DFT results

In the lab, HgGa2S4 (I-4) shows a volume of 22.21 Å³/atom (diffraction). At the GGA-PBEsol level, defect chalcopyrite mercury gallium sulfide shows an atomic volume of 22.2 Å³ per atom.
According to GFN1-xTB (tight binding), a 2D sheet of TiSSe (under an in-plane biaxial strain of -1.2%) (remark: doubtful: the gap is so narrow that the bands may be crossed or inverted) has a computed smallest direct gap of 0.083 eV.
As measured, Au (Fm-3m) has a bulk modulus of 165 GPa. According to AM05, Au (space group Fm-3m) has a bulk modulus B$_0$ of 174 GPa.
At the EAM (force field) level, rhombohedral NiCoFe$_2$ (space group No. 160) shows an atomic volume of 11.3 Å³ per atom.